DFT results

When Sc2Al2C2Ge (space group #160) is calculated with LDA, the near-Fermi-level density of states (DOS, window half-width ≈ 0.2 eV) is 0.529 states/eV per atom. When TiCu (space group #129) (under biaxial strain of -3% in the (001) plane) is calculated with PET-MAD-S 1.6 (machine-learned potential), the strain energy Es is 13.79 meV/atom and the average in-plane stress (σxx + σyy)/2 (tensile > 0) is -4.903 GPa. When MoN (space group P-62m) is calculated with SCAN, the volume per atom is 10.8 Å³/atom. In the lab, MoN (P63mc) shows a volume of 10.01 Å³/atom (diffraction). When ordered InP0.5As0.25Sb0.25 (space group #38) is calculated with PBEsol+D3(BJ), the formation energy from the elements is -0.08 eV/atom. When CoCu5 (space group #164) is calculated with EAM (force field), the B0 is 136 GPa. When Rb4SrNi3F12 (space group #166) is calculated with r2SCAN, the net magnetic moment μ is 0.30 μ_B/atom. We ran LDA on B6O (space group R-3m) and found that its formation energy from the elements is -0.80 eV/atom. When CuPt-ordered In0.5Ga0.5Sb (under biaxial strain of -1.5% in the (0001) plane) is calculated with PBEsol, the unit-cell parameter a is 4.400 Å, the lattice parameter c is 22.13 Å, the mass per unit volume is 5.748 g/cm³, the mean nearest-neighbour distance is 2.680 Å, the shortest In–X distance (X in the first shell) is 2.758 Å and the maximum distance from In to its first-shell neighbors is 2.814 Å. When KLi4NbO5 (space group P-1) (-1.5% biaxial strain in the (001) plane) is calculated with PBEsol (remark: doubtful), the average electron effective mass is 3.14 mₑ. We ran PBE+D3(BJ) on HfTeSe (space group #164) (applied [1-100]–[11-20] shear of +1.5%) and found that its near-Fermi-level density of states (DOS, window half-width ≈ 0.4 eV) is 0.236 states/eV per atom, its strain energy Es is 0.785 meV/atom and its shear component of the stress tensor is 0.627 GPa. We ran SevenNet-0 (machine-learned potential) on Sr4RhTaO8 (space group #12) (applied [100]–[010] shear of +6.75%) and found that its strain energy Es is 9.888 meV/atom and its shear component of the stress tensor is 3.251 GPa. We ran PET-OMat-S (machine-learned potential) on TaNbVN3 (space group P3m1) (-1.5% uniaxial strain along [0001]) and found that its strain energy Es is 5.089 meV/atom and its uniaxial stress (tension positive) is -10.81 GPa.